Computed values

[r2SCAN] CuPbSe2 in P4/mmm, tetragonal: volume = 23.2 Å³ per atom
[PET-MAD-S 1.6 (machine-learned potential)] Ge5Si3 in P3m1, +1.5% biaxial strain in the (0001) plane: volume = 22.2 Å³ per atom
[SevenNet-0 (machine-learned potential)] Al2InO6Sc in R3, rhombohedral, -2% biaxial strain in the (10-10) plane: volume = 10.1 Å³ per atom
[PBEsol] alumotantite (AlO4Ta), -0.5% biaxial strain in the (001) plane: volume = 10.0 Å³ per atom [experimental value: unstrained AlO4Ta (Pbcn): volume 10.06 Å³/atom (diffraction)]
[LDA] S5TaV in Pmm2, orthorhombic: volume = 19.9 Å³ per atom
[PBE] Al2Sn in Immm, orthorhombic, at 2 GPa: volume = 20.1 Å³ per atom
[LDA] CaMgS2 in P4/mmm, tetragonal: volume = 19.6 Å³ per atom
[MACE-MPA-0 (machine-learned potential)] Co5NiPd2 in P3m1, trigonal, -1.5% biaxial strain in the (0001) plane: volume = 12.0 Å³ per atom
[PBEsol] HfO8Ru2Ti in P2/m, monoclinic: volume = 10.9 Å³ per atom
[PBEsol] Al6NbTa in C2/m, monoclinic, C2/m order with 50% unlike pairs: volume = 15.6 Å³ per atom
[PBEsol] I3InTl2 in Cmmm, orthorhombic: volume = 35.1 Å³ per atom
[PBE] HgS2Zn in P3m1, trigonal, -1.6% uniaxial strain along [0001]: volume = 23.3 Å³ per atom